Simulation summary

Crystal & Space group & System & experiment & Functional & Remark & Calculated E$_{g}$ (direct) [eV] \\
\hline
HfO2 & P42/nmc & (100) surface, 5.3 Å film & bulk HfO2 (phase not stated): smallest direct gap = 5.9 eV & MS2 & - & 2.789 \\
Sn4PbS3Te2 & R3m & (11-20) surface, 8.6 Å film & - & DFT-HSE06 & - & 1.463 \\
3C-SiC & F-43m & (110) surface, 6.2 Å film, hydrogen-capped & bulk SiC (cubic, F-43m): smallest direct gap = 6.0 eV (300 K) & rVV10 & - & 2.603 \\
RbAuI3 & C2/m & (100) surface, 11.7 Å film & - & rVV10 & - & 0.879 \\
hexagonal GeO$_{2}$(0001) surface & - & 9.5 Å film & bulk GeO2 (hexagonal, quartz type, P3121): band gap = 6.6 eV & HSEsol & - & 5.489 \\
β-InGaO$_{3}$(100) surface & - & 12.7 Å film & bulk InGaO3 (β-Ga2O3 type, C2/m): band gap = 3.3 eV (approximate) & HSE06@PBE & doubtful: differences from other cells or methods may come from unequal k-meshes, smearings or other settings & 3.389 \\
2H-CdI$_{2}$ & - & - & CdI2 (P63mc): smallest direct gap = 3.8 eV (at an unstated temperature, by optical reflectivity, on a single crystal) & DFT-PBE & - & 2.552 \\
rucklidgeite (PbBi$_{2}$Te$_{4}$) & - & two-dimensional (2D) nanosheet, 1 layer & - & HSEsol & - & 1.632 \\
zinc-blende CuCl(110) surface & - & 7.5 Å film & bulk CuCl (F-43m): band gap = 3.4 eV (0 K) & DFT-r2SCAN & - & 1.982 \\
rock-salt PbTe(001) surface & Fm-3m, #225 & 9.8 Å film & bulk PbTe (rocksalt, Fm-3m): smallest direct gap = 0.32 eV (300 K) & DFT-HSE06 & - & 1.305 \\
SnPtS$_{2}$Se$_{2}$ & P2/m, #10 & two-dimensional (2D) nanosheet, 1 layer & - & DFT (LDA) & - & 1.402 \\
GaAl$_{4}$P$_{3}$As$_{2}$(100) surface & Imm2, #44 & 5.9 Å film & - & PBE0@PBE & - & 1.862 \\